Simulation summary

At the DFT-LDA level, Zn substituting for Al (4-fold site) in In4Al2N5As (Cm) (1 in 6) shows a density of states within about 0.4 eV of the Fermi level of 0.042 states/eV per atom.
According to HSE, a substitutional tellurium impurity at the antimony site (Te_Sb) (site 2 of 2) in a sheet of InSbSe (substitution level 1/12) has a calculated widest gap near the Fermi level of 1.844 eV and a calculated gap between filled and empty levels of 0.000 eV.
At the DFT-LDA level, the (010) surface plane of Ti₃Se (Cmcm) (4.7 Å thick) (remark: doubtful: it includes the strain energy of another functional's geometry) shows a surface energy of 2.08 J/m2.
According to GGA-PBEsol, the (110) surface plane of In₂PAs (Pca2₁) (10.3 Å thick) has an electron affinity of 4.46 eV.
At the SCAN+rVV10 level, the (010) surface plane of CsAsH₂ (Cm) (8.9 Å thick) shows an electron affinity of 1.36 eV.
At the GGA-PBEsol level, a substitutional tin impurity at the iodine site (Sn_I) (site 1 of 2) in AuRbI₄O₁₂ (C2) (substitution level 1/8) shows a substitution energy of -0.93 eV.
In experiments on TiS2 (P-3m1), a = 3.407, c = 5.697 Å (X-ray powder diffraction) and the density is 3.27 g/cm³ (C6). At the r2SCAN+D3(BJ) level, 1T-TiS2 (P-3m1) shows a lattice constant a of 3.403 Å, a lattice constant c of 5.684 Å, a density of 3.261 g/cm³, a mean distance to the nearest neighbour of 2.416 Å and a mean distance from Ti to its 6 nearest neighbours of 2.416 Å.
According to DFT-LDA, a neutral copper-on-manganese antisite (Cu_Mn) in MnCuTe₂ (P4̄m2) (32 atoms/cell) has a density of states within about 0.4 eV of the Fermi level of 0.557 states/eV per atom, a spin polarisation near the Fermi level of 44.77 %, a net spin moment of the cell of 26.45 μB and a largest spin moment on one atom of 4.398 μB.
At the r²SCAN level, AgYMg₂ (Cmcm) shows a density of states within about 0.4 eV of the Fermi level of 0.588 states/eV per atom.
According to vdW-DF2, a substitutional calcium impurity at the zirconium site (Ca_Zr) in Co₇Zr₄Ge₆ (Im3̄m) (substitution level 1/8) (remark: doubtful: it includes the strain energy of another functional's geometry) has a substitution energy of 0.50 eV.
At the r²SCAN level, the (100) surface plane of Mn₂La₂O₃Se₂ (I4/mmm) (6.0 Å thick) (remark: not the ground state) shows a density of states within about 0.2 eV of the Fermi level of 0.119 states/eV per atom, a spin polarisation near the Fermi level of 21.50 % and a largest spin moment on one atom of 4.262 μB.
At the AM05 level, scandium orthotantalate (Cmmm) shows a volume of 11.8 Å³/atom.
According to r2SCAN+SOC, Au6Ag2Ge (Cmmm) has a volume of 17.8 Å³/atom.
At the HISS+SOC level, the (112̄0) surface plane of AuLiC₂ (P6̄m2) (13.1 Å thick) shows an electron affinity of 4.70 eV.
According to r²SCAN, Al₈Ru₃FeTi₄ (P4̄3m) has a hole mass (harmonic mean over directions) of 0.782 m_e and an energy of mixing from TiRuAl2 and TiFeAl2 in the F-43m structure of 1.972 meV/atom.
According to HSE, NiPdPt₂Fe₆ (P4mm) has a formation energy of -0.33 eV/atom.
According to GAM, the (100) surface plane of AlGaCu (P4/nmm) (10.2 Å thick) (remark: doubtful) has a work function of 4.31 eV.
At the TASK level, the (100) surface plane of PdYAs (Pnma) (3.5 Å thick) shows an ionization potential of 1.69 eV.
At the DFT-LDA level, substitutional bismuth (Bi_Na) in bcc elemental sodium (substitution level 1/32) (remark: doubtful: it includes the strain energy of another functional's geometry) shows a substitution energy of -1.31 eV.
According to DFT-LDA, Cu2ZnGa2Se3S2 (Cm) has an electron effective mass of 0.07 m_e.
According to HSE, a substitutional lead impurity at the aluminum site (Pb_Al) in AlPd₂Pt (Fmmm) (substitution level 1/8) has a density of states within about 0.4 eV of the Fermi level of 0.385 states/eV per atom.
According to HSE, the (100) surface plane of ZnCdMg₂O₄ (I4̄2m) (9.4 Å thick) has a calculated smallest direct gap of 0.978 eV.
At the GGA-PBEsol level, PdCoCaGe₂ (I4̄m2) shows a volume of 17.1 Å³/atom.
At the r2SCAN-L level, Y₃Li₅ (Amm2) shows a calculated band gap of 0.00 eV.